| Formula | Space group | System | Theory | Remark | Result | measured |
|---|---|---|---|---|---|---|
| AlN | F-43m | - | GW (G₀W₀@HSE06) | - | computed VBM–CBM gap 5.4 eV | band gap = 5.34 eV (zincblende) |
| C₂₀H₁₄F₄O₄ | P1̄, triclinic | P = 2 GPa | HSE06+D3(BJ) | - | lowest q = 0 optical phonon frequency ν_opt (minus sign if imaginary) 41.00 cm⁻¹ | - |
| C₁₀H₁₂N₂O₈S₂ | P1̄, triclinic | P = 1 GPa | r2SCAN+D3(BJ) | - | maximum first-shell bond length around hydrogen 1.080 angstrom; volumetric strain -4.997 % | - |
| Hg₂Al₃GaTe₈ | C2, monoclinic | - | PET-OMAD-S (machine-learned potential) | - | V/N 32 A^3/atom | - |
| MnCu3Zn4 | P4/mmm | -1.5% biaxial strain in the (100) plane | MS1 | - | magnetic moment per atom 0.3 Bohr magnetons per atom | - |
| ordered In₀.₅Ga₀.₅As | R3̄m, rhombohedral | - | DFT (PBEsol) | - | V/N 21 A^3/atom | - |
| Hf5TiRh8In2 | P2/m | -1.2% biaxial strain in the (100) plane | DFT (PBEsol) | - | V/N 16 A^3/atom | - |
| Ca₃MnBi₂O₉ | P3̄m1, trigonal | - | r2SCAN meta-GGA | - | heat of formation -2.0 eV atom⁻¹ | - |
| C₆H₃F₃ | C2/c, monoclinic | P = 3 GPa | HSE12 | doubtful | hole conductivity effective mass (directional harmonic mean) 4.583 m_0 | - |
| TaZn | P4/nmm, tetragonal | - | WC | - | computed VBM–CBM gap 0.0 eV | - |
| ZrSe₂O₆ | P3̄m1, trigonal | - | r2SCAN+D3(BJ) | - | heat of formation -1.8 eV atom⁻¹ | ZrSe2O6 (phase not stated): formation enthalpy = -1609.5 kJ/mol (298.15 K, HF solution calorimetry) |
| Co2Ga2Se5 | P-3m1 | on the lattice of Mn2Ga2Se5 | BEEF-vdW | - | near-Fermi-level density of states (DOS, window half-width ≈ 0.2 eV) 0.416 states/eV per atom; highest spin magnetic moment among all atomic sites 1.121 μ_B | - |
| germanium monosulfide | F4̄3m, cubic | - | DFT-LDA | - | V/N 26 A^3/atom | GeS (Pnma): volume = 20.54 Å³/atom (diffraction) |
| Ni₂CoSn | F4̄3m, cubic | - | DFT (PBEsol) | doubtful | magnetic moment per atom 0.2 Bohr magnetons per atom | - |
| La₄Ga₃ | R3̄, rhombohedral | - | DFT (PBEsol) | without LO-TO splitting | highest phonon wavenumber at q = 0 (without LO–TO splitting) 145 cm⁻¹ | - |
| Sn₃Pb₃C₄Ge₂ | Pmm2, orthorhombic | - | BEEF-vdW | - | heat of formation 0.9 eV atom⁻¹ | - |
| PtCd₃ | I4/mmm, tetragonal | - | OFR2 | - | heat of formation -0.2 eV atom⁻¹ | - |
| C₅H₄N₂Se₂ | P2₁/m, monoclinic | - | rVV10 | without LO-TO splitting | highest phonon wavenumber at q = 0 (without LO–TO splitting) 3150 cm⁻¹ | - |
| CdBiI | P2₁/m, monoclinic | - | r2SCAN+D3(BJ) | - | computed VBM–CBM gap 1.0 eV | - |
| BaLa₂SnO₆ | R3̄, rhombohedral | - | HSE06 hybrid DFT | - | electron band mass 0.48 m_0 | - |
| scheelite-type strontium molybdate | I4₁/a, tetragonal | P = 12 GPa | r2SCAN meta-GGA | - | V/N 13 A^3/atom | SrMoO4 (I41/a) at ambient pressure: volume = 14.64 Å³/atom (298 K, diffraction) |
| CdHgGe2P3As | P1 | - | DFT (PBEsol) | - | energy at which optical absorption first reaches 10 per micrometre 1.383 eV; power reflection coefficient at 589 nm 43.09 %; RI at 589 nm 3.858; imaginary refractive index (589 nm) 1.875; RI at 193 nm 1.262; imaginary refractive index (193 nm) 2.391 | - |
| GeBi2Se2Te2 | R-3m | at 6 GPa | DFT (PBEsol) | - | V/N 25 A^3/atom | - |
| Cd₃Zn₂STe₄ | R3m, rhombohedral | - | PET-OMAD-S (machine-learned potential) | - | Hill shear modulus 15.45 GPa; modulus of elasticity (Hill average) 41.60 GPa; second-order elastic constant C11 63.99 GPa; second-order elastic constant C12 34.03 GPa; second-order elastic constant C13 32.04 GPa; second-order elastic constant C33 85.29 GPa | - |